First-principles data

Crystal  Symmetry  System  Theory  Remark  Result  experimental value
Sc2InGa2N5  I4mm  -  r2SCAN  -  hole effective mass (harmonic mean over directions) 0.675 m_e; median optical transition energy 5.904 eV  -
Ba2MgAgAl4  C2/m  -0.8% uniaxial strain along [010]  HSE06  -  volume per atom 28.5 A^3/atom  -
monoclinic NbSn2PtSe8  P2/m, #10  -  HSE06+D3(BJ)  doubtful: the run may have ended in a false, metastable or unconverged electronic or spin state  average DOS within approximately ±0.4 eV of the Fermi level 0.160 states/eV per atom  -
rhombohedral ordered Mg0.2Zn0.8S0.2Se0.8  R3m, #160  biaxially strained by -0.75% in the (10-10) plane  MACE-MPA-0 (machine-learned potential)  -  strain-induced change in total energy 0.844 meV/atom; average in-plane stress (tensile positive) -0.764 GPa  -
trigonal Ni2PtAl3  P3m1, #156  biaxially strained by -1% in the (10-10) plane  r2SCAN  -  unit-cell parameter c 11.97 Å; theoretical density 8.203 g/cm^3; average distance from each atom to its closest neighbor 2.453 Å; shortest Ni–neighbor distance in the first coordination shell 2.400 Å; longest Ni bond length in the first coordination shell 2.786 Å; out-of-plane strain normal to (10-10) 1.046 %  -
hexagonal BaAu3Ni2  P6/mmm, #191  -  PBEsol  -  average DOS within approximately ±0.2 eV of the Fermi level 0.626 states/eV per atom; arithmetic mean of the Voigt and Reuss shear moduli 46.17 GPa; Young's modulus E in the Hill approximation 122.4 GPa; elastic stiffness constant C11 158.4 GPa; elastic stiffness constant C12 84.87 GPa; elastic stiffness constant C13 95.17 GPa  -
ThCr2Si2-type BaPd2As2  -  under 4.5 GPa pressure  PBEsol  -  volume per atom 19.6 A^3/atom  -
Hf3Zr3PdSb2  P-62m  +1.5% biaxial strain in the (0001) plane  OFR2  doubtful  strain-induced change in total energy 6.657 meV/atom  -
NiRu7  Fm-3m  -  HSE06  doubtful: it includes the strain energy of another functional's geometry  enthalpy of formation 0.21 eV per atom  -
tetragonal Nb3MoRu2  P4/mmm, #123  -  LDA  doubtful  average DOS within approximately ±0.2 eV of the Fermi level 0.772 states/eV per atom  -
Sc2Te3  Fddd  -  GAM  -  calculated Eg (direct) 0.275 eV  -
3R-Nb2CS2  -  -1.6% strain applied along the [11-20] axis  r2SCAN+D3(BJ)  -  unit-cell parameter c 25.57 Å; theoretical density 5.559 g/cm^3; average distance from each atom to its closest neighbor 2.324 Å; shortest Nb–neighbor distance in the first coordination shell 2.219 Å; longest Nb bond length in the first coordination shell 2.486 Å; mean transverse normal strain 0.398 %  unstrained Nb2CS2 (R-3m): a = 3.274, c = 25.465 Å (diffraction)
orthorhombic ordered Ti0.75Hf0.25C  Cmmm, #65  biaxially strained by -3% in the (001) plane  PBEsol  -  average DOS within approximately ±0.2 eV of the Fermi level 0.149 states/eV per atom; strain-induced change in total energy 36.24 meV/atom; average in-plane stress (tensile positive) -19.08 GPa  -
triclinic C18H10F3NO6S4  P-1, #2  under 3 GPa pressure  HSE06+D3(BJ)  doubtful  hole effective mass (harmonic mean over directions) 2.739 m_e  -
monoclinic InHfTi2N4  P2/m, #10  -  optPBE-vdW  -  average DOS within approximately ±0.2 eV of the Fermi level 0.496 states/eV per atom  -
rhombohedral ordered TiGa0.5Al1.5  R-3m, #166  keeping the Hf2GaAl3 lattice  HSE03  -  arithmetic mean of the Voigt and Reuss shear moduli 75.38 GPa; Young's modulus E in the Hill approximation 173.1 GPa; elastic stiffness constant C11 183.4 GPa; elastic stiffness constant C12 30.21 GPa; elastic stiffness constant C13 33.11 GPa; elastic stiffness constant C33 178.2 GPa  -